DFT results

- WNb<sub>2</sub>VO<sub>8</sub> (Pm), +3% strain along the [100] axis, no transverse cell relaxation: GGA-PBEsol DOS spin polarization near E<sub>F</sub> 22.06 %, uniaxial normal stress (compression negative) 9.778 GPa
- YFe3GaBi (P-6m2), on the lattice of YRu3GaBi: GGA-PBE (remark: doubtful) DOS spin polarization near E<sub>F</sub> 3.10 %
- spinel LiCr<sub>2</sub>O<sub>4</sub>: DFT-LDA (remark: doubtful) DOS spin polarization near E<sub>F</sub> 95.88 %
- bcc Fe (Im-3m), +3% biaxial strain in the (001) plane: GGA-PBE (remark: doubtful) DOS spin polarization near E<sub>F</sub> 24.51 %, mean in-plane stress (negative in compression) 6.182 GPa
- YTi<sub>4</sub>Cu<sub>3</sub>O<sub>12</sub> (Im-3), uniaxial strain ε = +1.6% along [111]: GGA-PBEsol (remark: doubtful: the average over energy may be far from the value at the Fermi level itself, and can even change the other way) DOS spin polarization near E<sub>F</sub> -65.76 %
- MnFePd<sub>6</sub> (Fm-3m), same cell size and shape as MnFeNi<sub>6</sub>: GGA-PBEsol (remark: doubtful) DOS spin polarization near E<sub>F</sub> 4.25 %
- La<sub>2</sub>Mn<sub>3</sub>AuSi<sub>4</sub> (P-4m2), +0.5% biaxial strain parallel to (001): DFT-LDA DOS spin polarization near E<sub>F</sub> -18.98 %, largest atomic spin magnetic moment 2.507 Bohr magnetons, ΔE vs. the undeformed cell 0.345 meV/atom, mean in-plane stress (negative in compression) 0.650 GPa
- FeBr<sub>2</sub>, two-dimensional (2D) nanosheet, same cell size and shape as CuBr<sub>2</sub>: GGA-PBEsol DOS spin polarization near E<sub>F</sub> -99.55 %, largest atomic spin magnetic moment 3.486 Bohr magnetons
- AlRuO<sub>3</sub> (Pm-3m): r2SCAN meta-GGA (remark: not the ground state) DOS spin polarization near E<sub>F</sub> -96.66 %, shear modulus (VRH average) 115.7 GPa, Young's modulus (Voigt–Reuss–Hill average) 294.1 GPa, C<sub>11</sub> 364.5 GPa, C<sub>12</sub> 138.7 GPa, C<sub>44</sub> 117.7 GPa
- CuFeP (P-62m), under an applied pressure of 6 GPa: GGA-PBE (remark: doubtful) DOS spin polarization near E<sub>F</sub> 4.69 %
- TaVS<sub>2</sub>Se<sub>2</sub>, two-dimensional (2D) nanosheet: GGA-PBE DOS spin polarization near E<sub>F</sub> 21.41 %, largest atomic spin magnetic moment 1.173 Bohr magnetons
- RhCu (P-6m2): GGA-PBEsol (remark: doubtful) DOS spin polarization near E<sub>F</sub> -23.64 %
- Ti2Cr2AlN3 (P63mc), -4.5% biaxial strain in the (0001) plane: optB88-vdW (remark: doubtful: a reported test of magnetic order or of stability may not show what is said of it) DOS spin polarization near E<sub>F</sub> 28.73 %, largest atomic spin magnetic moment 2.183 Bohr magnetons
- MgNiFe4O8 (R3m), +2.25% shear strain between [11-20] and [0001]: GGA-PBE DOS spin polarization near E<sub>F</sub> -12.37 %, largest atomic spin magnetic moment 3.858 Bohr magnetons, τ 1.058 GPa
- EuSnNP (P3m1): r2SCAN meta-GGA (remark: doubtful) DOS spin polarization near E<sub>F</sub> 72.91 %
- La2MoN2O2 (P-6m2), at 2.5 GPa: GGA-PBE (remark: doubtful) DOS spin polarization near E<sub>F</sub> -30.86 %
- VCrAs2Cl2 (P-6m2): DFT-LDA DOS spin polarization near E<sub>F</sub> 29.20 %
- Pr<sub>2</sub>CuO<sub>4</sub> (I4/mmm), uniaxial strain ε = -3% along [100]: GGA-PBEsol DOS spin polarization near E<sub>F</sub> 96.00 %, largest atomic spin magnetic moment 1.688 Bohr magnetons, uniaxial normal stress (compression negative) -6.444 GPa; vs expt.: unstrained Pr2CuO4 (I4/mmm): ordered moment 0.4 μB (for Cu, neutron diffraction)
- Co<sub>7</sub>Si<sub>4</sub> (P-6m2), moments aligned ferromagnetically: WC DOS spin polarization near E<sub>F</sub> -27.10 %, largest atomic spin magnetic moment 1.058 Bohr magnetons
- Y<sub>2</sub>Mn<sub>2</sub>N<sub>3</sub>Cl<sub>3</sub> (P-6m2): DFT-LDA (remark: doubtful) DOS spin polarization near E<sub>F</sub> 55.08 %
- VMoS<sub>2</sub>Se<sub>2</sub> (P3m1), -0.75% biaxial strain parallel to (0001): PBE+D3(BJ) DOS spin polarization near E<sub>F</sub> -32.48 %, largest atomic spin magnetic moment 0.703 Bohr magnetons, ΔE vs. the undeformed cell 1.593 meV/atom, mean in-plane stress (negative in compression) -1.726 GPa
- V<sub>3</sub>S<sub>4</sub>Se<sub>2</sub> (P-3m1), uniaxial strain ε = +0.5% along [11-20]: PBE+D3(BJ) DOS spin polarization near E<sub>F</sub> 0.61 %, largest atomic spin magnetic moment 0.431 Bohr magnetons, ΔE vs. the undeformed cell 0.062 meV/atom, uniaxial normal stress (compression negative) 0.709 GPa
- Fe3CoNi (Fmm2), -2.4% biaxial strain in the (100) plane: GGA-PBEsol DOS spin polarization near E<sub>F</sub> -40.31 %, largest atomic spin magnetic moment 2.530 Bohr magnetons, ΔE vs. the undeformed cell 4.303 meV/atom, mean in-plane stress (negative in compression) -2.224 GPa
- Cr4VN5 (R-3m): GGA-PBEsol DOS spin polarization near E<sub>F</sub> 45.06 %